Calculated properties

tetragonal yttrium digermanate [P4$_3$2$_1$2, No. 96] by r²SCAN → computed E$_{gap}$ 4.69 eV
orthorhombic KSrP [Pnma, No. 62] by G0W0 with spin-orbit coupling → computed E$_{gap}$ 2.60 eV
mikasaite (iron(III) sulphate) by r²SCAN+U → mass density 3.02 g cm⁻³, E$_{hull}$ (compound itself excluded from the hull) -156 meV/atom; vs measured: density 3.097 g/cm³
CsCl-type MgRh by r²SCAN+rVV10 → mass density 7.23 g cm⁻³, E$_{hull}$ (compound itself excluded from the hull) -58 meV/atom, crystal binding energy relative to isolated atoms 4.26 eV atom⁻¹, density of states at the Fermi level 0.44 per eV per atom
tetragonal germanium(IV) oxide by the Bethe-Salpeter equation (on r²SCAN's bands) → S$_1$ exciton binding energy (BSE) 0.234 eV, offset above S$_1$ of the lowest singlet exciton that is not optically dark 234 meV, ΔE$_{ST}$ 14.6 meV
orthorhombic Sc$_3$Ir [Pnma, No. 62] by r²SCAN → mass density 6.35 g cm⁻³, E$_{hull}$ (compound itself excluded from the hull) 35 meV/atom, crystal binding energy relative to isolated atoms 5.45 eV atom⁻¹, density of states at the Fermi level 0.60 per eV per atom
trigonal AlGeSe$_3$ [P-31m, No. 162] by Boltzmann equation in r²SCAN+rVV10 → off-diagonal share of the lattice thermal conductivity at 300 K from r2SCAN Boltzmann transport 3.00 %, lattice thermal conductivity anisotropy κ$_{max}$/κ$_{min}$ at 300 K (dispersion-corrected r2SCAN) 5.5, smallest principal value of the lattice thermal conductivity tensor at 300 K from the Boltzmann transport equation with r²SCAN 1.60 W/m-K, mode-averaged phonon linewidth normalized by frequency at 300 K in r2SCAN with van der Waals corrections 2.1 %, average lattice thermal conductivity at 300 K from the Boltzmann transport equation with r2SCAN 6.38 W/m-K
monoclinic Ag$_8$Sn$_3$ [C2/m, No. 12] by r²SCAN → mass density 9.62 g cm⁻³, E$_{hull}$ (compound itself excluded from the hull) 54 meV/atom, crystal binding energy relative to isolated atoms 2.92 eV atom⁻¹, density of states at the Fermi level 0.32 per eV per atom
rhombohedral dibarium nitride [R-3m, No. 166] by isotropic Eliashberg theory in r²SCAN → isotropic Migdal–Eliashberg critical temperature 0.2 K
epsilon-diindium trisulfide by r²SCAN+rVV10 → volume 22.1 A^3/atom; vs measured: volume 21.83 Å³/atom (diffraction)
trigonal Sr$_3$Ga$_3$Ge$_2$TaO$_{14}$ [P321, No. 150] by r²SCAN → electronic contribution to the dielectric constant from r2SCAN 3.38
hexagonal Sr$_3$CrSe$_5$ [P6$_3$/mcm, No. 193], (10-10) slab by r²SCAN → surface formation energy 0.49 J m⁻²